{"formula": "orthorhombic Ga2B3P5", "sg": "Imm2", "xc": "r2SCAN", "formation enthalpy [eV per atom]": -0.33}
{"formula": "triclinic Zn2Hf2S5O", "sg": "P1", "xc": "PBEsol", "total (electronic + ionic) dielectric constant": 27.4}
{"formula": "calcium ferrite-type CaAl2O4", "xc": "HSE06", "calculated energy band gap [eV]": 6.79}
{"formula": "hexagonal LiICl2", "sg": "P63/mmc", "xc": "r²SCAN+D3(BJ)-ATM", "lowest optical-branch frequency at the BZ center (negative for an imaginary mode) [cm-1]": -34.37}
{"formula": "tetragonal BaSrPF", "sg": "P4/nmm", "xc": "PET-MAD-S 1.6 (machine-learned potential)", "formation enthalpy [eV per atom]": -2.26}
{"formula": "TaMoC2", "sg": "P-6", "xc": "PBEsol", "incompressibility [GPa]": 299}
{"formula": "triclinic Ti2S4Br3Cl", "sg": "P1", "xc": "rVV10", "lowest optical-branch frequency at the BZ center (negative for an imaginary mode) [cm-1]": 75.57}
{"formula": "trigonal TlNaCu2Se2", "sg": "P-3m1", "xc": "PET-OMat-S (machine-learned potential)", "elastic constant C44 [GPa]": 13.07, "ν (Hill average)": 0.307, "polycrystalline longitudinal sound velocity [km/s]": 3.191, "v_t (polycrystal) [km/s]": 1.683, "elastic Debye temperature θ_D [K]": 198.8}
{"formula": "scheelite-type CaMoO4", "sg": "I41/a", "xc": "HSE06", "calculated energy band gap [eV]": 4.83, "experimental value": "band gap = 4.76 eV (single crystal, optical absorption edge)"}
{"formula": "cubic Zr3TiN", "sg": "Pm-3m", "xc": "r²SCAN+D3(BJ)", "density of electronic states g(E) within roughly 0.2 eV on either side of the Fermi level [states/eV per atom]": 0.965, "orientationally averaged unscreened plasma frequency [eV]": 4.107, "direction-averaged resistivity scaling figure of merit (ρ_0λ) [10⁻¹⁶ Ω m²]": 10.14}
{"formula": "hexagonal KLiTe", "sg": "P-6m2", "xc": "r2SCAN", "remark": "doubtful", "directional harmonic mean hole mass ⟨1/m_h*⟩⁻¹ [m0]": 0.779}
{"formula": "orthorhombic CdZn3S2Se2", "sg": "Amm2", "xc": "LDA", "atomic volume [Å³ per atom]": 21.5}
{"formula": "tetragonal Ti3GeO8", "sg": "P-4m2", "xc": "r²SCAN+D3(BJ)-ATM", "calculated direct gap E_g,dir [eV]": 2.792}
{"formula": "Ti8Pd", "sg": "I4/mmm", "xc": "PBEsol", "calculated density [g/cm3]": 5.613, "average nearest-neighbour interatomic distance [Å]": 2.744, "a [Å]": 9.783, "c-axis lattice parameter [Å]": 3.025, "avg. 1NN shell distance (Ti site) [Å]": 2.877}
{"formula": "rhombohedral InAl3O6", "sg": "R-3", "xc": "PBEsol", "n_e − n_o": -0.111}
{"formula": "rhombohedral F", "sg": "R-3m", "case": "under 1.5 GPa", "xc": "LDA", "calculated energy band gap [eV]": 2.11}
{"formula": "tetragonal Hf4IrAu", "sg": "P4/mmm", "case": "+2% uniaxial strain parallel to [001]", "xc": "r2SCAN", "a [Å]": 3.220, "c-axis lattice parameter [Å]": 11.36, "calculated density [g/cm3]": 15.56, "average nearest-neighbour interatomic distance [Å]": 2.905, "shortest Au nearest-neighbour distance [Å]": 2.973, "first-shell Au bond distance (max.) [Å]": 3.220}
{"formula": "TiRu5", "sg": "P-62m", "xc": "LAK", "density of electronic states g(E) within roughly 0.2 eV on either side of the Fermi level [states/eV per atom]": 1.272}
{"formula": "tetragonal Sc2IrAg", "sg": "P4/mmm", "xc": "HSEsol+SOC", "density of electronic states g(E) within roughly 0.2 eV on either side of the Fermi level [states/eV per atom]": 0.407, "average Fermi velocity [10⁵ m/s]": 5.018}
{"formula": "tetragonal RbKZnO2", "sg": "I4mm", "xc": "HSE06", "calculated energy band gap [eV]": 3.43}
{"formula": "tetragonal AgCd2InO4", "sg": "I-42m", "case": "keeping the AgZn2InO4 lattice", "xc": "PBEsol", "calculated energy band gap [eV]": 0.00}
{"formula": "tetragonal Li2ZnBr4", "sg": "P-42m", "xc": "PBEsol+U+D3(BJ)-ATM", "incompressibility [GPa]": 19}
{"formula": "tetragonal Hf4Ru", "sg": "I4/m", "xc": "PBEsol", "elastic constant C33 [GPa]": 230.6, "elastic constant C44 [GPa]": 68.50, "ν (Hill average)": 0.302, "polycrystalline longitudinal sound velocity [km/s]": 3.912, "v_t (polycrystal) [km/s]": 2.085, "elastic Debye temperature θ_D [K]": 258.2}
{"formula": "tetragonal LaSc2Ga3", "sg": "P4/mmm", "case": "+0.8% isotropic strain within the (001) plane", "xc": "r2SCAN", "remark": "without LO-TO splitting", "highest optical phonon frequency at Γ [cm-1]": 229}